DFT results

Crystal & Space group & measured & Method & Volume [Å³ per atom] \\
\hline
InSc$_{2}$S & No. 194 & - & r²SCAN & 21 \\
CrTiC$_{2}$ & No. 166 & - & r²SCAN & 9 \\
Ni$_{9}$CaSi$_{2}$ & No. 141 & - & r²SCAN & 12 \\
Al$_{2}$RhMn & No. 123 & - & r²SCAN & 13 \\
MoMgLa$_{2}$O$_{6}$ & No. 2 & - & r²SCAN & 13 \\
Ga$_{5}$CoY & No. 123 & - & r²SCAN & 17 \\
Al$_{24}$GaSc$_{7}$N$_{32}$ & No. 35 & - & r2SCANh & 11 \\
Ruddlesden–Popper TiLaKO$_{4}$ & - & volume 14.20 Å³/atom (298 K, diffraction) & r²SCAN & 14 \\